Simulation summary

At the PBEsol+DMFT level, orthorhombic barium copper oxide (Ba₂CuO₃) (Immm) shows a largest lasting moment of a d shell in the paramagnet of 0.050 μB, a largest instantaneous moment of a d shell of 0.689 μB and a mass enhancement of the quasiparticles of 1.198.

According to r²SCAN, tetragonal erbium iridium germanide (ErIrGe₃) (I4mm) has a formation energy of -0.6 eV/atom.

At the AM05 level, AuCuAgS2 (P4/mmm) (1 + 1 superlattice) (remark: doubtful: it includes the strain energy of another functional's geometry) shows a formation energy of 0.1 eV/atom.

At the GGA-PBEsol level, tetragonal manganese vanadium iron silicide (MnVFeSi) (I4̄m2) (superlattice with a 3 + 3 repeat) (remark: doubtful) shows a magnetic moment of 0.6 μB/atom.

At the r²SCAN level, orthorhombic CuInSSe (Pmm2) (superlattice with a 3 + 3 repeat) (remark: doubtful: the gap is so narrow that the bands may be crossed or inverted) shows a calculated band gap of 0.1 eV. In the lab, CuInSSe (alloy, I-42d) shows a band gap of 1.2 eV.

According to PET-OMAD-S (machine-learned potential), hexagonal Cu₃Ir intermetallic (P6₃/mmc) has an elastic constant C44 of 32.17 GPa, a highest zone-centre vibration of the computed cell of 268.9 cm⁻¹, a Poisson's ratio (Hill average) of 0.408, a longitudinal speed of sound in a polycrystal of 4.515 km/s, a transverse speed of sound in a polycrystal of 1.778 km/s and an elastic Debye temperature of 261.3 K.

At the r²SCAN level, rhombohedral CrCu₂SbTe₄ (R3̄m) (superlattice with a 1 + 1 repeat) shows a volume of 31 Å³/atom.

At the N12 level, orthorhombic yttrium germanide (YGe₃) (Cmcm) shows a volume of 20 Å³/atom.

At the r²SCAN level, rhombohedral TiGaRuIr intermetallic (R3̄m) (superlattice with a 2 + 2 repeat) shows a density of 12.12 g/cm³, a mean distance to the nearest neighbour of 2.604 Å, a lattice constant a of 4.293 Å, a lattice constant c of 21.17 Å, a mean distance from Ga to its 8 nearest neighbours of 2.643 Å and a mean distance from Ti to its 8 nearest neighbours of 2.628 Å.

At the GGA-PBEsol level, orthorhombic Hf₂Si₄TaW₄Zr (Aem2) (superlattice with a 2 + 2 repeat) shows a volume of 16 Å³/atom.

According to r²SCAN, Hf6MnInBi (P-6) has a formation energy of -0.2 eV/atom.

According to mBJ, monoclinic AgAuBa₄F₂O₄ (C2/m) has a calculated band gap of 3.7 eV.

At the HISS level, orthorhombic CoFeHf₂Ni₂Zr₂ (Amm2) (superlattice with a 1 + 1 repeat) shows a calculated band gap of 0.0 eV.

According to r²SCAN, FrKAgAuTe2 (P-3m1) (2 + 2 superlattice) has an elastic constant C44 of 11.89 GPa, a Poisson's ratio (Hill average) of 0.266, a longitudinal speed of sound in a polycrystal of 2.756 km/s, a transverse speed of sound in a polycrystal of 1.555 km/s and an elastic Debye temperature of 157.5 K.

According to GGA-PBEsol, Fe3Co2Ir2Cu (P4mm) (1 + 1 superlattice) has a magnetic moment of 1.6 μB/atom.

According to OFR2, monoclinic VPdPt₄ intermetallic (C2/m) (remark: doubtful: it includes the strain energy of another functional's geometry) has a formation energy of -0.3 eV/atom.